Simulation summary

According to LDA, HfPtS₄ [P2/m, no. 10] has a calculated smallest direct gap of 0.792 eV.
According to GW (G₀W₀@PBE), cinnabar HgTe [P3121] has a calculated smallest direct gap of 0.893 eV. Experimentally, HgTe (F-43m) has a band gap of 0.0 eV (300 K).
At the HSE06 level, BaCaMg₄As₄ [P2/m, no. 10] shows a calculated smallest direct gap of 1.812 eV.
According to GW (G₀W₀@PBE), Ga₅InN₆ [P2/m, no. 10] has a calculated smallest direct gap of 1.948 eV.
According to LDA, a sheet of SnGeTe2 has a calculated smallest direct gap of 0.704 eV.
At the rVV10 level, hexagonal boron nitride (-1.5% uniaxial strain along [1-100]) shows a calculated smallest direct gap of 3.624 eV. Experimentally, BN (hexagonal layered, P63/mmc) has a smallest direct gap of 6.36 eV (film, 300 K, photocurrent excitation spectroscopy).
According to PBE, Zr₂GeSiO₈ [I-4, no. 82] (-3.6% uniaxial strain along [001], other dimensions held) has a calculated smallest direct gap of 4.269 eV.
At the HSE06@PBE level, CaCdF₄ [R-3m, no. 166] (+0.75% biaxial strain in the (10-10) plane) shows a calculated smallest direct gap of 6.553 eV.
According to rSCAN, In₂GaAlO₆ [P-6m2, no. 187] (-1% biaxial strain in the (11-20) plane) has a calculated smallest direct gap of 2.847 eV.
According to mBJ, YScInN₃ [Cm, no. 8] (+4.5% shear strain between [001] and [010]) has a calculated smallest direct gap of 2.095 eV.
According to HSE06@PBE, ZrBr₄ (zirconium(IV) bromide) [P2/c, no. 13] (on the lattice of ZrCl4) has a calculated smallest direct gap of 3.687 eV.
According to HSE06@PBE, LiCdPO4 [I-4] (+1.6% biaxial strain in the (110) plane) has a calculated smallest direct gap of 5.328 eV.
At the PBEsol level, a sheet of ZnO shows a calculated smallest direct gap of 3.004 eV.
At the r2SCAN level, SrHfSe3 [P4mm] shows a calculated smallest direct gap of 1.500 eV.
According to HSE06@PBE, GeSi5N8 [R-3m] (-1.5% biaxial strain in the (0001) plane) has a calculated smallest direct gap of 3.927 eV.
At the RPBE level, a sheet of Bi2Sb2SeTe5 (+3% uniaxial strain along a shortest lattice vector, other dimensions held) shows a calculated smallest direct gap of 0.904 eV.